Calculated properties

At the DFT (PBEsol) level, HfRuP (space group P-62m) (-3% biaxial strain in the (11-20) plane, other dimensions held) shows a density of electronic states g(E) within roughly 0.2 eV on either side of the Fermi level of 0.556 states/eV per atom and a mean biaxial stress (tension positive) of -19.43 GPa.

At the SevenNet-0 (machine-learned potential) level, NiAuSe<sub>2</sub> (space group Amm2, orthorhombic) shows a cell volume per atom of 22.1 Å³ per atom.

At the DFT-LDA level, CuI<sub>2</sub> (space group P4/mmm, tetragonal) shows a cell volume per atom of 36.8 Å³ per atom.

According to DFT (PBE), ordered In<sub>0.5</sub>Al<sub>0.5</sub>Te (space group R-3m, rhombohedral) has a cell volume per atom of 29.2 Å³ per atom.

At the r2SCAN+rVV10 level, SnSi3Ge4 (space group P-43m) shows a calculated band gap of 0.48 eV.

At the DFT (PBE) level, ordered SnS<sub>1.75</sub>Se<sub>0.25</sub> (space group Pm, monoclinic) (remark: doubtful: it includes the strain energy of another functional's geometry) shows a formation energy from the elements of -0.27 eV atom⁻¹.

According to SCAN, Al<sub>3</sub>Cu<sub>2</sub>Ir (space group P4/mmm, tetragonal) (remark: doubtful: it includes the strain energy of another functional's geometry) has a formation energy from the elements of -0.60 eV atom⁻¹.

According to PET-MAD-S 1.6 (machine-learned potential), CdCa<sub>3</sub>Rb<sub>4</sub>Cl<sub>12</sub> (space group Im-3m, cubic) (+1.5% uniaxial strain parallel to [001]) has a strain energy per atom of 1.138 meV/atom and a uniaxial stress σ (positive in tension) of 0.769 GPa.

At the SevenNet-0 (machine-learned potential) level, Pb2Ti2P3F3 (space group Pmmm) (-3% biaxial strain in the (001) plane) shows a cell volume per atom of 16.9 Å³ per atom.

According to MEAM (force field), hcp Mg (remark: without LO-TO splitting) has a top zone-centre optical mode of 248 cm-1. Experimentally, Mg (P63/mmc) has a highest zone-centre phonon of 241 cm⁻¹ (hcp, 290 K, Γ3+ mode, from force-constant fit to measured phonon data).

According to DFT-LDA, Ge<sub>2</sub>BiSbTe<sub>5</sub> (space group R3m, rhombohedral) (remark: doubtful: the gap is so narrow that the bands may be inverted) has a hole conductivity effective mass (directional harmonic mean) of 0.125 m_0.

According to DFT-LDA, ordered Mg<sub>0.25</sub>Zn<sub>0.75</sub>O (space group Pm, monoclinic) has a calculated band gap of 1.21 eV. Experiment gives Mg0.25Zn0.75O (alloy, P63mc) a band gap of 3.83 eV (film, optical absorption).